Calculated properties

Q: What does r²SCAN+rVV10 give for CdI2-type ZrSe2?
A: The calculated band gap is 0.59 eV.
In the lab, it shows a band gap of 1.12 eV (single crystal, optical absorption).

Q: What does hybrid DFT (HSE06) give for Rb2SiAs2 (Ibam, no. 72)?
A: The net moment is 0.00 μB/atom.

Q: What does DFT-LDA give for YAuPb (F-43m)?
A: The volume is 24.8 Å³/atom.
In experiments on it, the volume is 25.39 Å³/atom (diffraction).

Q: What does hybrid DFT (HSE06) give for the sodium vanadium oxide NaV3O7 (Pmmn, no. 59)?
A: The calculated band gap is 1.56 eV.

Task: estimate the r²SCAN+rVV10 result for the (331) surface of Mg3ZnS4 (P-43m).
Answer: surface energy 0.93 J/m2

Q: What does r²SCAN+rVV10 give for Mg4Al intermetallic (C2/m, no. 12)?
A: The volume is 20.9 Å³/atom.

Task: estimate the DFT (r2SCAN) result for interstitial F in zeta-Ti4N3.
Answer: change of the cell's net moment with one F atom added 0.00 μB

Q: What does DFT (r2SCAN) give for the (11-1) surface of AlRuO4 (P21/c)?
A: The ionization energy is 6.94 eV.

Task: estimate the DFT (PBEsol) result for a (20-21)-oriented Ti4AlN3 MAX phase surface.
Answer: surface energy 2.42 J/m2

Task: estimate the DFT (r2SCAN) result for Pd2CuAl4 intermetallic (P4/mmm, no. 123).
Answer: shear modulus 53 GPa and Young's modulus 141 GPa

Q: What does hybrid DFT (HSE06) give for KCuTe (P63/mmc)?
A: The calculated band gap is 1.65 eV.

Q: What does r²SCANh give for NaBeSb (P63/mmc)?
A: The volume is 23.1 Å³/atom.
As measured, NaBeSb (P63/mmc) has a volume of 23.10 Å³/atom (diffraction).

Task: estimate the hybrid DFT (HSE06) result for orthorhombic BiSbSe3 (Pnma, no. 62).
Answer: calculated least direct gap 1.40 eV

Q: What does hybrid DFT (HSE06) give for CsHg5Cl11 (C2/m)?
A: The calculated band gap is 3.93 eV.

Task: estimate the G0W0@r²SCAN, before the exciton result for the scandium titanium oxide Sc4Ti3O12 (P-1, no. 2).
Answer: calculated band gap by G0W0, before the exciton 4.76 eV

Q: What does DFT (r2SCAN) give for the magnesium gallium sulfide Mg3Ga2S6 (R3, no. 146)?
A: The density is 2.65 g/cm³, the energy above competing phases is 53 meV/atom and the cohesive energy is 3.83 eV/atom.

Task: estimate the BEEF-vdW, on RPBE's structures result for the (010) surface of lithium niobium oxide LiNb2O4 (Pnnm, no. 58).
Answer: adsorption energy of H by BEEF-vdW 0.03 eV

Task: estimate the r²SCAN+rVV10 result for the yttrium tin telluride Y3SnTe2 (C2/c, no. 15).
Answer: energy of formation -1.43 eV/atom

Task: estimate the G0W0 with spin-orbit coupling result for ordered HgGe0.5Si0.5P2 (I-4, no. 82).
Answer: calculated band gap 1.38 eV

Task: estimate the DFT (r2SCAN) result for the (100) surface of sodium zinc arsenide NaZnAs (P4/nmm, no. 129) (remark: on (100), next to As and Zn).
Answer: barrier to splitting gaseous H2 in r2SCAN 0.87 eV, barrier to splitting adsorbed H2 in r2SCAN 0.94 eV and transition-state energy for splitting H2 in r2SCAN 0.87 eV

Q: What does r²SCAN+rVV10 give for FeSi2 (Cmce) (no spin)?
A: The volume is 12.2 Å³/atom.
Measurements on FeSi2 (Cmce) find a volume of 12.54 Å³/atom (diffraction).

Q: What does r²SCAN+rVV10, without spin-orbit coupling, at 300 K give for kesterite SnMgCu2Se4?
A: The density-of-states mass of the electrons is 0.07 mₑ and the density-of-states mass of the holes is 1.66 mₑ.

Task: estimate the r²SCAN+rVV10 result for LiGaSnSe4 (I-4).
Answer: volume 26.1 Å³/atom

Task: estimate the DFT (r2SCAN) result for the (201) surface of yttrium germanide Y2Ge (Pnma, no. 62).
Answer: surface energy 1.07 J/m2